First-principles data

Calculations on V4N in Pm-3m with r2SCAN yield a lowest Γ-point phonon frequency excluding acoustic modes (imaginary reported as negative) of 191.2 cm⁻¹.
With r2SCAN, we obtain for HfCuSn in P63mc a theoretical bandgap energy of 0.00 eV.
With LAK, we obtain for Nb<sub>3</sub>Co<sub>2</sub>RuSi<sub>3</sub> in P3m1, #156 a density of states within about 0.2 eV of the Fermi energy of 0.620 states/eV per atom.
Calculations on Fe<sub>8</sub>Co<sub>3</sub>Pt<sub>2</sub>Ni<sub>3</sub> in Amm2, #38 with PBEsol yield a maximum distance from Co to its first-shell neighbors of 2.590 Å.
Calculations on LaY<sub>3</sub>Hf<sub>4</sub>O<sub>14</sub> in R-3m, #166 (-0.5% (0001) biaxial strain) with r2SCAN (remark: doubtful) yield a m<sub>h</sub>* (harmonic average over directions) of 0.780 m_e.
With PET-OMat-S (machine-learned potential), we obtain for LaEuMn<sub>2</sub>O<sub>6</sub> in P4/mmm, #123 a bulk modulus K of 159 GPa.
Calculations on SrAuIn<sub>3</sub> in I4mm, #107 with SevenNet-0 (machine-learned potential) yield a cell volume per atom of 27.7 Å^3/atom.
With r2SCAN+D3(BJ), we obtain for C<sub>18</sub>H<sub>18</sub>Cl<sub>2</sub>N<sub>2</sub>O<sub>2</sub> in P-1, #2 (-3% (010) biaxial strain) a maximum distance from Cl to its first-shell neighbors of 1.741 Å and a strain along the (010) plane normal of 2.731 %.
Calculations on Pb<sub>3</sub>SnSeTe<sub>2</sub>S in Pmm2, #25 with rMS-RPBEl yield a theoretical bandgap energy of 0.18 eV.
Calculations on Hf<sub>2</sub>TaSe<sub>6</sub> in C2/m, #12 with rev-vdW-DF2 yield a cell volume per atom of 24.3 Å^3/atom.
With PBEsol, we obtain for Fe<sub>4</sub>PtPd in F-43m, #216 a cell volume per atom of 12.3 Å^3/atom.
With LDA, we obtain for CS2 in P42/mnm (at 2 GPa) a CBM effective mass of 0.66 m_e.
Calculations on Sb6TeSe3 in Pm with r2SCAN yield a cell volume per atom of 29.5 Å^3/atom.
With PET-OMat-S (machine-learned potential), we obtain for W2Mn4GeSi in P4/mmm a cell volume per atom of 12.6 Å^3/atom.
With PBEsol, we obtain for HgGeS in Cmcm, #63 a cell volume per atom of 23.9 Å^3/atom.
Calculations on BaBiS3 in P-1 with MACE-MPA-0 (machine-learned potential) yield a cell volume per atom of 30.1 Å^3/atom.
Calculations on MgLuAg<sub>2</sub> in P4/mmm, #123 with PBEsol yield a formation energy of -0.27 eV/atom.
Calculations on ordered WTe<sub>0.25</sub>S<sub>1.75</sub> in R3m, #160 with GLLB-SC yield a m<sub>h</sub>* (harmonic average over directions) of 0.862 m_e.
With r2SCAN, we obtain for La<sub>2</sub>Cu<sub>2</sub>Au<sub>3</sub> in C2/m, #12 (pressurized to 2 GPa) a reflectance at 589 nm of 54.57 %, a real part of the complex refractive index at 589 nm of 2.612, an extinction coefficient κ (λ = 589 nm) of 3.155, a real part of the complex refractive index at 193 nm of 1.352 and an extinction coefficient κ (λ = 193 nm) of 1.931.
Calculations on SrPbCu<sub>4</sub>O<sub>6</sub> in C2/m, #12 (-4.5% strain along [100], no Poisson relaxation) with HSE06 yield a theoretical bandgap energy of 0.00 eV.
With PBEsol, we obtain for RhNi<sub>3</sub>Ag<sub>4</sub> in R3m, #160 a crystallographic density D<sub>x</sub> of 10.56 g/cm^3, a mean nearest-neighbour distance of 2.601 Å, a cell length a of 2.710 Å, a c-axis lattice parameter of 52.69 Å and a mean bond length between the Rh site and its 12 nearest neighbours of 2.760 Å.
With LDA, we obtain for PbS in I4/mmm, #139 a cell volume per atom of 25.3 Å^3/atom. Measurements on PbS (Fm-3m) find a volume of 25.98 Å³/atom (200 K, diffraction).
Calculations on ordered Cs<sub>0.5</sub>K<sub>0.5</sub>TlSe<sub>2</sub> in I422, #97 (I422 chemical order, 33% hetero-pairs) with HSE06 yield a cell volume per atom of 32.8 Å^3/atom.
With vdW-DF2, we obtain for BaPbCoGe2 in I4mm (on the lattice of BaPbRhGe2) a theoretical bandgap energy of 0.00 eV.
With PBEsol, we obtain for In3Ga3P5As in P3m1 (+2% uniaxial strain along [1-100]) an E<sub>strain</sub> of 2.826 meV per atom and an axial stress under uniaxial loading (tensile positive) of 2.011 GPa.
With HSE06, we obtain for Mg<sub>2</sub>YAsO<sub>6</sub> in R3, #146 a crystallographic density D<sub>x</sub> of 4.732 g/cm^3, a mean nearest-neighbour distance of 1.917 Å, a cell length a of 5.178 Å, a c-axis lattice parameter of 13.98 Å and a mean bond length between the As site and its 6 nearest neighbours of 1.852 Å.
With HSE06, we obtain for In<sub>3</sub>Y<sub>4</sub>BN<sub>8</sub> in P3m1, #156 (pressurized to 10 GPa) a theoretical smallest direct gap of 1.359 eV.
With BLYP+D3(BJ), we obtain for SrCuSF in P4/nmm a formation energy of -2.39 eV/atom.
With PBEsol, we obtain for VPd<sub>4</sub>Au<sub>3</sub> in Fmmm, #69 a cell volume per atom of 15.2 Å^3/atom.
With PBEsol, we obtain for IrSnTe in P2<sub>1</sub>/c, #14 a formation energy of -0.38 eV/atom.
With PBEsol, we obtain for Mg<sub>2</sub>Sc<sub>6</sub>N in Fm-3m, #225 a formation energy of -0.47 eV/atom.
Calculations on MgLaLuO<sub>4</sub> in Aem2, #39 (pressurized to 4 GPa) with PBEsol yield a cell volume per atom of 12.3 Å^3/atom.